[DFT (PBEsol)] CdBiS2Cl (Pnma): length of lattice vector a = 9.362 Å, unit-cell parameter b = 3.952 Å, c-axis lattice parameter = 12.51 Å, ρ = 6.043 g cm⁻³, avg. NN distance r_NN = 2.600 Å, min. internuclear distance = 2.547 Å; vs observed: a = 9.541 Å (293.15 K, X-ray diffraction, on the paper's own axes)
[PET-MAD-S 1.6 (machine-learned potential)] Ag3CrO4Br (P4/nmm): C44 = 6.02 GPa, max. Γ phonon freq. (computed cell) = 838.3 1/cm, Hill-averaged Poisson ratio = 0.425, isotropic aggregate V_P = 3.488 km/s, transverse sound velocity v_t of the polycrystalline aggregate = 1.261 km/s, Debye characteristic temperature from elastic data = 167.6 K